Measurements on La3Te4 (I-43d) find a Debye temperature of 205 K (calorimetric, low-temperature heat capacity). When Th3P4-type La3Te4 is calculated with optB88-vdW, the longitudinal speed of sound is 3.56 km/s, the transverse speed of sound is 1.89 km/s and the Debye temperature is 196 K.
Experimentally, Zn (P63/mmc) has a longitudinal speed of sound of 4.17 km/s (plate (bulk) velocity), a transverse speed of sound of 2.44 km/s (298 K) and a Debye temperature of 235 K (calorimetric, heat capacity Debye fit). We ran MS2 on hcp Zn in P6_3/mmc and found that its longitudinal speed of sound is 4.40 km/s, its transverse speed of sound is 2.47 km/s and its Debye temperature is 327 K.
When LiH (Fm-3m) is measured, the longitudinal speed of sound is 10.67 km/s (polycrystal, 298 K, 6Li isotope, ultrasound), the transverse speed of sound is 6.75 km/s (polycrystal, 298 K, 7Li isotope, ultrasound) and the Debye temperature is 1135 K (from elastic constants, from ultrasonic elastic constants). We ran rVV10 on B1 LiH and found that its longitudinal speed of sound is 10.6 km/s, its transverse speed of sound is 7.16 km/s and its Debye temperature is 1157 K.
In experiments on NaF (Fm-3m), the longitudinal speed of sound is 5.663 km/s (NaCl structure, polycrystal, derived from elastic constants and density, VRH average), the transverse speed of sound is 3.323 km/s (NaCl structure, polycrystal, derived from elastic constants and density, VRH average) and the Debye temperature is 492 K (from elastic constants at 4.2 K). We ran MS2 on B1 NaF and found that its longitudinal speed of sound is 5.80 km/s, its transverse speed of sound is 3.43 km/s and its Debye temperature is 489 K.
We ran rVV10 on LaAu2Ge2 in I4/mmm and found that its longitudinal speed of sound is 3.27 km/s, its transverse speed of sound is 1.52 km/s and its Debye temperature is 180 K.
Experiment gives Gd3Ga5O12 (Ia-3d) a longitudinal speed of sound of 6.4 km/s (garnet, single crystal, 293 K, Hill average of single-crystal constants, adiabatic, ultrasonic pulse), a transverse speed of sound of 3.529 km/s (garnet, single crystal, 298 K, Hill average of single-crystal constants, adiabatic, ultrasonic pulse) and a Debye temperature of 520 K. When Gd3Ga5O12 garnet is calculated with DFT-PBE, the longitudinal speed of sound is 6.06 km/s, the transverse speed of sound is 3.34 km/s and the Debye temperature is 480 K.
Experiment gives Os (P63/mmc) a longitudinal speed of sound of 5750 m/s, or 5.75 km/s (polycrystal, 293 K), a transverse speed of sound of 3.34 km/s (hcp) and a Debye temperature of 500 K (low-temperature value). We ran vdW-DF3-opt2 on hcp Os and found that its longitudinal speed of sound is 5.88 km/s, its transverse speed of sound is 3.47 km/s and its Debye temperature is 473 K.
When EuZn2P2 (europium zinc phosphide) in P-3m1 is calculated with revPBE, the longitudinal speed of sound is 4.52 km/s, the transverse speed of sound is 2.69 km/s and the Debye temperature is 323 K.
In the lab, V4O7 (P-1) shows a Debye temperature of 729 K. We ran BEEF-vdW on V4O7 (vanadium oxide) in P-1 and found that its longitudinal speed of sound is 8.07 km/s, its transverse speed of sound is 4.24 km/s and its Debye temperature is 645 K.
As measured, Y3Al5O12 (Ia-3d) has a longitudinal speed of sound of 8.6 km/s (Voigt-Reuss-Hill average of measured elastic constants), a transverse speed of sound of 5.03 km/s (garnet, single crystal) and a Debye temperature of 741 K (from elastic constants). We ran r2SCAN+rVV10 on yttrium aluminum garnet (Y3Al5O12) and found that its longitudinal speed of sound is 8.66 km/s, its transverse speed of sound is 4.99 km/s and its Debye temperature is 748 K.
In experiments on Er3Al5O12 (Ia-3d), the Debye temperature is 630 K. When Er3Al5O12 garnet is calculated with RPBE, the longitudinal speed of sound is 6.93 km/s, the transverse speed of sound is 4.04 km/s and the Debye temperature is 596 K.
In the lab, TmNi2B2C (phase not stated) shows a Debye temperature of 320 K (1.5 to 400 K, calorimetric, specific heat). We ran rVV10 on TmNi2B2C in I4/mmm and found that its longitudinal speed of sound is 5.88 km/s, its transverse speed of sound is 2.98 km/s and its Debye temperature is 444 K.
When FeSe2 (Pnnm) is measured, the Debye temperature is 366 K (calorimetric, low-temperature limit). We ran DFT (LDA) on marcasite-type FeSe2 and found that its longitudinal speed of sound is 6.21 km/s, its transverse speed of sound is 3.79 km/s and its Debye temperature is 496 K.
When CdSiP2 (I-42d) is measured, the Debye temperature is 282 K (chalcopyrite). When CdSiP2 in I-42d is calculated with r2SCAN+D4, the longitudinal speed of sound is 5.97 km/s, the transverse speed of sound is 3.27 km/s and the Debye temperature is 389 K.
When Ni3Al (Pm-3m) is measured, the Debye temperature is 467 K (Cu3Au type, calorimetric, from fit over 10 to 15 K, heat capacity). When gamma′-Ni3Al in Pm-3m is calculated with r2SCAN+rVV10, the longitudinal speed of sound is 6.70 km/s, the transverse speed of sound is 3.67 km/s and the Debye temperature is 540 K.
In experiments on NaCl (Fm-3m), the longitudinal speed of sound is 4.63 km/s (298 K), the transverse speed of sound is 2.62 km/s (isotropic average) and the Debye temperature is 320 K (from elastic constants). When B1 NaCl is calculated with BEEF-vdW, the longitudinal speed of sound is 4.61 km/s, the transverse speed of sound is 2.71 km/s and the Debye temperature is 313 K.
As measured, YNiC2 (Cm) has a Debye temperature of 582 K (calorimetric, relaxation calorimetry). We ran RPBE on YNiC2 in Amm2 and found that its longitudinal speed of sound is 6.82 km/s, its transverse speed of sound is 3.98 km/s and its Debye temperature is 561 K.
In the lab, ReB2 (P63/mmc) shows a Debye temperature of 731 K (hexagonal ReB2 type, 295 K, from elastic constants, resonant ultrasound spectroscopy). We ran r2SCAN+rVV10 on hexagonal ReB2 and found that its longitudinal speed of sound is 7.68 km/s, its transverse speed of sound is 4.81 km/s and its Debye temperature is 753 K.
Measurements on BaSn5 (P6/mmm) find a Debye temperature of 182.5 K (hexagonal, AlB2-derived variant, single crystal, calorimetric, relaxation heat capacity). We ran BEEF-vdW on BaSn5 in P6/mmm and found that its longitudinal speed of sound is 2.78 km/s, its transverse speed of sound is 1.42 km/s and its Debye temperature is 146 K.
Measurements on YNiSi3 (Cmmm) find a Debye temperature of 466 K (orthorhombic Cmmm, single crystal, calorimetric, thermal relaxation calorimetry). We ran DFT (LDA) on YNiSi3 in Cmmm and found that its longitudinal speed of sound is 7.35 km/s, its transverse speed of sound is 4.42 km/s and its Debye temperature is 582 K.
Measurements on CuInTe2 (I-42d) find a longitudinal speed of sound of 3.52 km/s (at room temperature, by ultrasonic pulse-echo, on a polycrystal), a transverse speed of sound of 1.853 km/s (polycrystal, 295 K, ultrasonic pulse-echo) and a Debye temperature of 195 K (chalcopyrite, calorimetric, 0 K value, low-temperature specific heat). When chalcopyrite CuInTe2 is calculated with RPBE, the longitudinal speed of sound is 3.34 km/s, the transverse speed of sound is 1.83 km/s and the Debye temperature is 188 K.
In experiments on InSb (F-43m), the longitudinal speed of sound is 3.59 km/s (293 K), the transverse speed of sound is 1.91 km/s (293 K) and the Debye temperature is 203 K (zincblende, 300 K). When zinc-blende InSb in F-43m is calculated with RPBE, the longitudinal speed of sound is 3.33 km/s, the transverse speed of sound is 1.91 km/s and the Debye temperature is 186 K.
In experiments on LuCo3B2 (P6/mmm), the Debye temperature is 476 K (calorimetric, specific heat). When LuCo3B2 (lutetium cobalt boride) in P6/mmm is calculated with vdW-DF-cx, the longitudinal speed of sound is 6.44 km/s, the transverse speed of sound is 3.72 km/s and the Debye temperature is 563 K.
When B2 TmCd is calculated with rev-vdW-DF2, the longitudinal speed of sound is 3.32 km/s, the transverse speed of sound is 1.75 km/s and the Debye temperature is 195 K.